Simulation summary

## TaNb2VO10 (Pm, monoclinic), -2% [010] uniaxial strain
r²SCAN results
lattice parameter a: 3.958 Å
b: 3.695 Å
lattice constant c: 12.81 Å
ρ_calc: 5.122 g/cc
average nearest-neighbor distance: 1.817 Å
minimum first-shell distance around V: 1.601 Å

## CePbGa2O6 (R32)
GGA-PBE results
lattice parameter a: 5.583 Å
lattice constant c: 13.46 Å
ρ_calc: 7.989 g/cc
average nearest-neighbor distance: 2.074 Å
minimum first-shell distance around Ga: 1.977 Å
longest Ga bond length in the first coordination shell: 2.058 Å

## In2GaAlS6 (Cm), +2% biaxial strain in the (010) plane
GGA-PBEsol results
lattice parameter a: 13.29 Å
b: 3.636 Å
lattice constant c: 10.20 Å
ρ_calc: 3.821 g/cc
average nearest-neighbor distance: 2.403 Å
minimum first-shell distance around In: 2.486 Å

## Fe7Co (Cmmm, orthorhombic)
GGA-PBE results
lattice parameter a: 2.840 Å
b: 4.027 Å
lattice constant c: 16.09 Å
ρ_calc: 8.122 g/cc
average nearest-neighbor distance: 2.456 Å
minimum first-shell distance around Co: 2.453 Å

## rock-salt PbTe
GGA-PBEsol results
lattice parameter a: 6.429 Å
ρ_calc: 8.369 g/cc
average nearest-neighbor distance: 3.214 Å
measured: a = 6.45 Å (cubic NaCl type, 300 K), density = 8242 kg/m³ (cubic, 300 K)

## AlB3P4 (Pmm2, orthorhombic), 1 GPa
PBE+D3(BJ) results
lattice parameter a: 3.329 Å
b: 6.551 Å
lattice constant c: 5.965 Å
ρ_calc: 2.340 g/cc
average nearest-neighbor distance: 1.906 Å
average distance from the P site to its first coordination shell: 1.907 Å

## Mg5ZnO6 (Cmmm), at 2.5 GPa
GGA-PBEsol results
lattice parameter a: 4.201 Å
b: 12.60 Å
lattice constant c: 4.200 Å
ρ_calc: 4.225 g/cc
average nearest-neighbor distance: 2.091 Å
minimum first-shell distance around Zn: 2.100 Å

## Ag2CuIn3Sn2 (Pm, monoclinic)
GGA-PBE results
lattice parameter a: 5.677 Å
b: 4.461 Å
lattice constant c: 7.411 Å
ρ_calc: 7.622 g/cc
average nearest-neighbor distance: 2.761 Å
conventional-cell β: 91.40 deg

## PdSeS (P21/c, monoclinic), +1% [001] uniaxial strain
rVV10 results
lattice parameter a: 5.716 Å
b: 5.818 Å
lattice constant c: 7.734 Å
ρ_calc: 5.619 g/cc
average nearest-neighbor distance: 2.323 Å
minimum first-shell distance around S: 2.140 Å

## ZrAlCSi (R3m)
GGA-PBE results
lattice parameter a: 3.198 Å
lattice constant c: 19.97 Å
ρ_calc: 4.460 g/cc
average nearest-neighbor distance: 2.324 Å

## Ti4CN3 (C2/m, monoclinic), +2% biaxial strain parallel to (010)
GGA-PBE results
lattice parameter a: 10.22 Å
b: 2.984 Å
lattice constant c: 5.330 Å
ρ_calc: 5.093 g/cc
average nearest-neighbor distance: 2.137 Å
minimum first-shell distance around Ti: 2.135 Å

## Ta2O5 (Pmmn), +0.5% biaxial strain in the (100) plane
GGA-PBEsol results
lattice parameter a: 3.829 Å
b: 13.08 Å
lattice constant c: 3.886 Å
ρ_calc: 7.540 g/cc
average nearest-neighbor distance: 1.922 Å
minimum first-shell distance around O: 1.893 Å
measured: unstrained Ta2O5 (β, orthorhombic): density = 8.18 g/cm³

## CdZn2O3 (P3m1, trigonal)
GGA-PBEsol results
lattice parameter a: 3.314 Å
lattice constant c: 16.50 Å
ρ_calc: 6.159 g/cc
average nearest-neighbor distance: 1.991 Å

## NbWTa2S3Te3Se2 (P3m1, trigonal), -1% biaxial strain parallel to (0001)
rVV10 results
lattice parameter a: 3.462 Å
lattice constant c: 26.48 Å
ρ_calc: 7.705 g/cc
average nearest-neighbor distance: 2.612 Å
minimum first-shell distance around W: 2.587 Å
longest W bond length in the first coordination shell: 2.756 Å

## KCdMnF6 (Imma, orthorhombic)
PBE+U results
lattice parameter a: 7.157 Å
b: 7.759 Å
lattice constant c: 10.15 Å

## Y3Sc2AlN6 (P3m1, trigonal)
GGA-PBE results
lattice parameter a: 3.301 Å
lattice constant c: 16.03 Å
ρ_calc: 5.132 g/cc
average nearest-neighbor distance: 2.306 Å
minimum first-shell distance around Sc: 2.299 Å
longest Sc bond length in the first coordination shell: 2.303 Å

## CsMgF3 (Pm-3m), -1.5% uniaxial strain along [111]
GGA-PBEsol results
lattice parameter a: 4.170 Å
ρ_calc: 4.908 g/cc
average nearest-neighbor distance: 2.254 Å
minimum first-shell distance around Mg: 2.085 Å
longest Mg bond length in the first coordination shell: 2.085 Å
mean ε_trans: 0.329 %

## Rb12IClBr10 (C2/m, monoclinic), 1.5 GPa
r²SCAN results
lattice parameter a: 18.09 Å
b: 8.085 Å
lattice constant c: 11.42 Å
ρ_calc: 4.165 g/cc
average nearest-neighbor distance: 3.454 Å
minimum first-shell distance around I: 3.571 Å

## W4S7Te (Cm, monoclinic), +1.6% [100] uniaxial strain
PBE+D3(BJ) results
lattice parameter a: 11.23 Å
b: 6.365 Å
lattice constant c: 6.513 Å
ρ_calc: 8.077 g/cc
average nearest-neighbor distance: 2.433 Å
minimum first-shell distance around Te: 2.705 Å

## PbCdTe2 (Pmn21, orthorhombic)
GGA-PBE results
lattice parameter a: 4.674 Å
b: 12.16 Å
lattice constant c: 4.899 Å
ρ_calc: 6.854 g/cc
average nearest-neighbor distance: 2.952 Å

## zinc-blende CdSe (F-43m), at 6 GPa
GGA-PBEsol results
lattice parameter a: 5.905 Å
ρ_calc: 6.175 g/cc
average nearest-neighbor distance: 2.557 Å
minimum first-shell distance around Se: 2.557 Å
longest Se bond length in the first coordination shell: 2.557 Å
relative volume change: -8.819 %
measured: CdSe (sphalerite, F-43m) at ambient pressure: a = 6.05 Å (298 K); CdSe (zincblende, F-43m) at ambient pressure: density = 5.74 g/cm³ (300 K)

## Al2NP (P3m1), at 6 GPa
DFT-LDA results
lattice parameter a: 3.389 Å
lattice constant c: 16.93 Å
ρ_calc: 2.926 g/cc
average nearest-neighbor distance: 2.004 Å
minimum first-shell distance around N: 1.852 Å
longest N bond length in the first coordination shell: 2.008 Å

## Ti3Mo5N8 (Pmm2, orthorhombic), +1.5% [001] uniaxial strain
r²SCAN results
lattice parameter a: 2.852 Å
b: 11.14 Å
lattice constant c: 5.018 Å
ρ_calc: 7.660 g/cc
average nearest-neighbor distance: 2.150 Å
minimum first-shell distance around Ti: 2.149 Å

## Sn2GeSiO8 (Pm, monoclinic), +0.5% biaxial strain parallel to (001)
GGA-PBE results
lattice parameter a: 4.577 Å
b: 3.056 Å
lattice constant c: 9.212 Å
ρ_calc: 6.007 g/cc
average nearest-neighbor distance: 1.919 Å
minimum first-shell distance around Si: 1.770 Å

## beta-ZrMo2O8
GGA-PBE results
lattice parameter a: 11.44 Å
b: 8.089 Å
lattice constant c: 7.557 Å
ρ_calc: 4.625 g/cc
average nearest-neighbor distance: 1.835 Å
conventional-cell β: 122.4 deg
measured: a = 11.433, b = 7.935, c = 7.46 Å (single crystal, single-crystal diffraction, on the paper's own axes), density = 4.771 g/cm³ (monoclinic, powder, X-ray density, X-ray diffraction)

## ZrTiSi2 (Pmmm, orthorhombic), 6 GPa
GGA-PBE results
lattice parameter a: 3.759 Å
b: 3.853 Å
lattice constant c: 4.310 Å
ρ_calc: 5.194 g/cc
average nearest-neighbor distance: 2.691 Å
minimum first-shell distance around Si: 2.691 Å

## HfZr3N4 (Pm-3m, cubic)
GGA-PBEsol results
lattice parameter a: 4.538 Å
ρ_calc: 9.028 g/cc
average nearest-neighbor distance: 2.269 Å

## TiMoN2 (P-6m2), +1.5% uniaxial strain along [0001]
GGA-PBE results
lattice parameter a: 2.871 Å
lattice constant c: 11.22 Å
ρ_calc: 7.127 g/cc
average nearest-neighbor distance: 2.162 Å
minimum first-shell distance around N: 2.138 Å
longest N bond length in the first coordination shell: 2.202 Å

## TiCrC2 (R-3m, rhombohedral)
GGA-PBEsol results
lattice parameter a: 2.929 Å
lattice constant c: 14.42 Å
ρ_calc: 5.758 g/cc
average nearest-neighbor distance: 2.057 Å
minimum first-shell distance around C: 2.038 Å
longest C bond length in the first coordination shell: 2.113 Å

## MgTlH3 (Pm-3m, cubic)
GGA-PBE results
lattice parameter a: 4.039 Å
ρ_calc: 5.840 g/cc
average nearest-neighbor distance: 2.187 Å
minimum first-shell distance around Tl: 2.856 Å
longest Tl bond length in the first coordination shell: 2.856 Å

## Sn (P63/mmc, hexagonal)
GGA-PBEsol results
lattice parameter a: 4.620 Å
lattice constant c: 15.10 Å
ρ_calc: 5.649 g/cc
average nearest-neighbor distance: 2.826 Å
minimum first-shell distance around Sn: 2.823 Å
longest Sn bond length in the first coordination shell: 2.846 Å
measured: Sn (white tin (β, body-centred tetragonal), I41/amd): density = 7.3 g/cm³

## PbSe (Cmcm, orthorhombic), 3 GPa
rev-vdW-DF2 results
lattice parameter a: 4.188 Å
b: 11.58 Å
lattice constant c: 4.421 Å
ρ_calc: 8.865 g/cc
average nearest-neighbor distance: 2.827 Å
minimum first-shell distance around Se: 2.827 Å
measured: PbSe (clausthalite, Fm-3m) at ambient pressure: density = 8.1 g/cm³ (288 K)